Simulation summary

Ga3AlO6 (R3, rhombohedral), start: r²SCAN by GW (G0W0@r2SCAN) => theoretical band gap 6.01 eV [lab value: Al0.5Ga1.5O3 (alloy, monoclinic beta, C2/m): band gap 5.15 eV (film, XPS energy loss onset)]
LaLuAl2O6 (Pmn21, orthorhombic) by r2SCAN+rVV10 => density 7.39 g/cm³, energy above competing phases 41 meV/atom, cohesive energy 6.99 eV/atom
AlTeI (R-3m, rhombohedral) by r2SCAN+rVV10 => volume 35.4 Å³/atom
(001) AcAlGe surface (Imma, orthorhombic) by r²SCAN => work function 4.40 eV